First-principles data

At the PBEsol level, B substituting for N (next to 3 Nb and 3 Zr) in HfZr2NbN4 in No. 187 (1 out of 16) shows a lattice constant a of 3.119 Å, a lattice constant c of 10.85 Å, a mean distance from the doped site to its 6 nearest neighbours of 2.272 Å and a change in volume per atom of 1.016 %.
At the r2SCAN level, Bi substituting for Te (site 2 of 3) in Cd5HgS3Te3 in No. 156 (11.1% Bi-doped) shows a lattice constant a of 4.386 Å, a lattice constant c of 21.88 Å, a mean distance from the doped site to its 4 nearest neighbours of 2.845 Å and a change in volume per atom of 0.269 %.
At the PBE+D3(BJ) level, HfSeS in No. 156 shows a lattice constant a of 3.665 Å, a lattice constant c of 11.96 Å, a density of 6.911 g/cm³, a mean distance to the nearest neighbour of 2.584 Å and a mean spacing of the layers of 5.980 Å.
According to PBEsol, ordered Ga0.5Al0.5Sb in No. 8 (-1% biaxial strain in the (11-20) plane) has a lattice constant a of 7.423 Å, a lattice constant b of 4.358 Å and a lattice constant c of 7.060 Å.
According to rev-vdW-DF2, 1T-CrTe2 in No. 164 has a lattice constant a of 3.789 Å, a lattice constant c of 6.079 Å, a density of 6.751 g/cm³, a mean distance to the nearest neighbour of 2.684 Å and a mean spacing of the layers of 6.079 Å. As measured, it has a = 3.788, c = 6.103 Å (powder X-ray diffraction).
According to PBE, Ta3Ge2Si4 in C222 has a lattice constant a of 4.867 Å, a lattice constant b of 8.464 Å, a lattice constant c of 6.670 Å, a density of 9.675 g/cm³, a mean distance to the nearest neighbour of 2.589 Å and a shortest distance between two atoms of 2.539 Å.
At the PBE level, hexagonal LaCl3 in P63/m shows a lattice constant a of 7.596 Å and a lattice constant c of 4.373 Å. In experiments on it, a = 7.48, c = 4.38 Å (Y(OH)3 type).
According to PBEsol, a 2D slab of BiOBr has a lattice constant a of 3.891 Å and a height between the outermost atoms of 5.661 Å.
According to r2SCAN, C substituting for B in AlB2-type YB2 (25% C-doped) has a lattice constant a of 3.177 Å, a lattice constant c of 3.899 Å, a mean distance from the doped site to its 3 nearest neighbours of 1.834 Å and a change in volume per atom of -6.514 %.
According to r2SCAN, Ge substituting for Sb (5-fold site) in LaPd2Sb2 in P4/nmm (6.25% Ge) has a lattice constant a of 4.673 Å, a lattice constant c of 10.43 Å, a mean distance from the doped site to its 5 nearest neighbours of 2.502 Å and a change in volume per atom of -0.874 %.
At the r2SCAN level, B substituting for C (site 1 of 2) in Si4C3Ge in No. 38 (8.33% B-doped) shows a lattice constant a of 3.201 Å, a lattice constant b of 6.699 Å, a lattice constant c of 9.523 Å, a mean distance from the doped site to its 4 nearest neighbours of 2.005 Å and a change in volume per atom of 1.258 %.
At the PBEsol level, Ti2WAl9 in No. 123 shows a lattice constant a of 3.965 Å and a lattice constant c of 11.67 Å.